Calculated properties

| crystal | space group | method | result | lab value |
|---|---|---|---|---|
| Ba2YCu4O8 | Cmmm | r2SCAN+D4 | isotropic shear modulus 51.4 GPa; isotropic Young's modulus 135 GPa; isotropic Poisson's ratio 0.315; elastic constant C11 291 GPa; elastic constant C12 80.2 GPa; elastic constant C13 114 GPa | - |
| gupeiite (Fe3Si) | - | optB88-vdW | isotropic shear modulus 94.5 GPa; isotropic Young's modulus 248 GPa; isotropic Poisson's ratio 0.312; elastic constant C11 292 GPa; elastic constant C12 184 GPa; elastic constant C13 184 GPa | shear modulus = 88 GPa (experimental value quoted from Rausch and Kayser), Young's modulus = 228 GPa (experimental value quoted from Rausch and Kayser), C11 = 232 GPa (single crystal, 293 K, ultrasonic), C12 = 156 GPa (single crystal, 293 K, ultrasonic) |
| rutile SnO2 | - | vdW-DF-cx | isotropic shear modulus 86.9 GPa; isotropic Young's modulus 226 GPa; isotropic Poisson's ratio 0.301; elastic constant C11 227 GPa; elastic constant C12 163 GPa; elastic constant C13 141 GPa | shear modulus = 101.8 GPa (cassiterite (rutile structure), 298 K, isotropic average), Young's modulus = 263 GPa (298 K), Poisson's ratio = 0.29 (single crystal, Voigt-Reuss-Hill average of ultrasonic elastic constants), C11 = 261.7 GPa (single crystal), C12 = 177.2 GPa (cassiterite (rutile structure), 298 K), C13 = 155.5 GPa (single crystal) |
| Ti2AlC MAX phase | P63/mmc | RPBE | isotropic shear modulus 110 GPa; isotropic Young's modulus 257 GPa; isotropic Poisson's ratio 0.172; elastic constant C11 291 GPa; elastic constant C12 58.6 GPa; elastic constant C13 55.1 GPa | shear modulus = 118 GPa, Young's modulus = 277 GPa (MAX phase), Poisson's ratio = 0.19 |
| L12 Cu3Au | Pm-3m | revPBE+D3 | isotropic shear modulus 65.5 GPa; isotropic Young's modulus 175 GPa; isotropic Poisson's ratio 0.336; elastic constant C11 227 GPa; elastic constant C12 153 GPa; elastic constant C13 153 GPa | C11 = 190.7 GPa (single crystal), C12 = 138.3 GPa (fcc, single crystal, ordered); Cu3Au (fcc, Fm-3m): Young's modulus = 114.74 GPa (polycrystal) |
| AlB2-type HfB2 | P6/mmm | optB88-vdW | isotropic shear modulus 234 GPa; isotropic Young's modulus 536 GPa; isotropic Poisson's ratio 0.146; elastic constant C11 584 GPa; elastic constant C12 72.8 GPa; elastic constant C13 130 GPa | shear modulus = 223 GPa (ceramic), Young's modulus = 500 GPa (polycrystal), Poisson's ratio = 0.12 (AlB2 type) |
| chalcopyrite ZnGeAs2 | I-42d | revPBE+D3 | isotropic shear modulus 39.7 GPa; isotropic Young's modulus 100 GPa; isotropic Poisson's ratio 0.262; elastic constant C11 105 GPa; elastic constant C12 52.4 GPa; elastic constant C13 52.8 GPa | - |
| perovskite KNiF3 | Pm-3m | RPBE | isotropic shear modulus 33.9 GPa; isotropic Young's modulus 86.1 GPa; isotropic Poisson's ratio 0.269; elastic constant C11 111 GPa; elastic constant C12 37.8 GPa; elastic constant C13 37.8 GPa | shear modulus = 45.6 GPa (perovskite, 298 K, Hill average of measured single-crystal constants, ultrasonic pulse), Poisson's ratio = 0.273 (cubic perovskite, 298 K, Hill average of measured single-crystal elastic constants, ultrasonic pulse) |
| NbSe3 | P21/m | LDA | isotropic shear modulus 26.9 GPa; isotropic Young's modulus 68.7 GPa; isotropic Poisson's ratio 0.275; elastic constant C11 60.8 GPa; elastic constant C12 21.5 GPa; elastic constant C13 34.0 GPa | Young's modulus = 250 GPa (298 K, along chain axis, vibrating reed) |
| geikielite (MgTiO3) | - | B3LYP | isotropic shear modulus 91.1 GPa; isotropic Young's modulus 232 GPa; isotropic Poisson's ratio 0.274; elastic constant C11 338 GPa; elastic constant C12 138 GPa; elastic constant C13 82.2 GPa | - |
| dwornikite (NiSO4·H2O) | - | r2SCAN0 | isotropic shear modulus 35.6 GPa; isotropic Young's modulus 91.1 GPa; isotropic Poisson's ratio 0.281; elastic constant C11 169 GPa; elastic constant C12 73.4 GPa; elastic constant C13 40.8 GPa | - |
| half-Heusler LaPdBi | - | LDA | isotropic shear modulus 38.3 GPa; isotropic Young's modulus 100 GPa; isotropic Poisson's ratio 0.309; elastic constant C11 154 GPa; elastic constant C12 54.1 GPa; elastic constant C13 54.1 GPa | Young's modulus = 83 GPa (half-Heusler, polycrystal, spark plasma sintered, PEM) |
| B1 MgO | - | HSE06+D3 | isotropic shear modulus 147 GPa; isotropic Young's modulus 348 GPa; isotropic Poisson's ratio 0.179; elastic constant C11 352 GPa; elastic constant C12 94.9 GPa; elastic constant C13 94.9 GPa | shear modulus = 132 GPa (periclase, 298 K, polycrystalline average), Young's modulus = 300 GPa (cubic, polycrystal, 293 K), Poisson's ratio = 0.18 (rock salt, 293 K), C11 = 286 GPa (single crystal, 298 K, adiabatic), C12 = 95.36 GPa (single crystal, 298 K) |
| rhombohedral Sb2Te3 | R-3m | HSEsol | isotropic shear modulus 20.2 GPa; isotropic Young's modulus 49.8 GPa; isotropic Poisson's ratio 0.236; elastic constant C11 81.2 GPa; elastic constant C12 20.9 GPa; elastic constant C13 18.8 GPa | shear modulus = 18 GPa (polycrystal, 300 K, resonant ultrasound), Young's modulus = 45 GPa (polycrystal, 300 K, resonant ultrasound) |
| fcc Ir | - | revPBE+D3 | isotropic shear modulus 252 GPa; isotropic Young's modulus 621 GPa; isotropic Poisson's ratio 0.234; elastic constant C11 650 GPa; elastic constant C12 257 GPa; elastic constant C13 257 GPa | shear modulus = 208 GPa (293 K), Young's modulus = 520 GPa (291 K), Poisson's ratio = 0.262 (A1 (fcc)), C11 = 580 GPa (single crystal, 300 K), C12 = 242 GPa (fcc, 298 K) |
| ilmenite FeTiO3 | R-3 | rev-vdW-DF2 | isotropic shear modulus 56.1 GPa; isotropic Young's modulus 153 GPa; isotropic Poisson's ratio 0.366; elastic constant C11 317 GPa; elastic constant C12 166 GPa; elastic constant C13 130 GPa | - |
| KCN | Pmmn | optB88-vdW | isotropic shear modulus 6.10 GPa; isotropic Young's modulus 16.5 GPa; isotropic Poisson's ratio 0.354 | - |
| LiCaAlF6 (LiCAF) | - | vdW-DF-cx | isotropic shear modulus 37.5 GPa; isotropic Young's modulus 95.0 GPa; isotropic Poisson's ratio 0.267; elastic constant C11 116 GPa; elastic constant C12 39.6 GPa; elastic constant C13 49.0 GPa | Young's modulus = 96 GPa |
| NASICON-type RbTi2(PO4)3 | - | HSEsol | isotropic shear modulus 65.6 GPa; isotropic Young's modulus 170 GPa; isotropic Poisson's ratio 0.294; elastic constant C11 191 GPa; elastic constant C12 80.1 GPa; elastic constant C13 118 GPa | - |
| ZrB12 | Fm-3m | SCAN | isotropic shear modulus 222 GPa; isotropic Young's modulus 511 GPa; isotropic Poisson's ratio 0.150; elastic constant C11 466 GPa; elastic constant C12 132 GPa; elastic constant C13 132 GPa | C11 = 443 GPa (low-temperature measurement), C12 = 129 GPa (low-temperature measurement) |
| rutile (TiO2) | - | rVV10 | isotropic shear modulus 106 GPa; isotropic Young's modulus 272 GPa; isotropic Poisson's ratio 0.286; elastic constant C11 260 GPa; elastic constant C12 184 GPa; elastic constant C13 148 GPa | shear modulus = 113.1 GPa (rutile), Young's modulus = 283 GPa (rutile, ceramic), Poisson's ratio = 0.28 (rutile), C11 = 284.2 GPa (rutile, single crystal, 100 K), C12 = 178 GPa (rutile, single crystal, 298 K, adiabatic), C13 = 149.57 GPa (rutile, single crystal, 298 K) |
| Mn3Sn | P63/mmc | AM05 | isotropic shear modulus 65.3 GPa; isotropic Young's modulus 174 GPa; isotropic Poisson's ratio 0.328; elastic constant C11 301 GPa; elastic constant C12 122 GPa; elastic constant C13 88.5 GPa | C13 = 18.1 GPa (hexagonal kagome, antiferromagnetic, single crystal, 300 K, resonant ultrasound spectroscopy) |
| B6O | R-3m | PBE0 | isotropic shear modulus 223 GPa; isotropic Young's modulus 511 GPa; isotropic Poisson's ratio 0.148; elastic constant C11 627 GPa; elastic constant C12 132 GPa; elastic constant C13 50.1 GPa | shear modulus = 204 GPa, Young's modulus = 459 GPa (ceramic, 298 K, with <1% B2O3, extrapolated to zero porosity) |
| EuF2 | Fm-3m | BEEF-vdW | isotropic shear modulus 27.8 GPa; isotropic Young's modulus 72.0 GPa; isotropic Poisson's ratio 0.294; elastic constant C11 103 GPa; elastic constant C12 35.6 GPa; elastic constant C13 35.6 GPa | shear modulus = 30.79 GPa (fluorite, single crystal, 300 K, Hill average of single-crystal constants, ultrasonic pulse), Poisson's ratio = 0.294 (fluorite, single crystal, 300 K, Hill average of single-crystal constants, ultrasonic pulse), C11 = 121.6 GPa (fluorite, single crystal, 77 K, ultrasonic), C12 = 43.4 GPa (fluorite, single crystal, 300 K, ultrasonic) |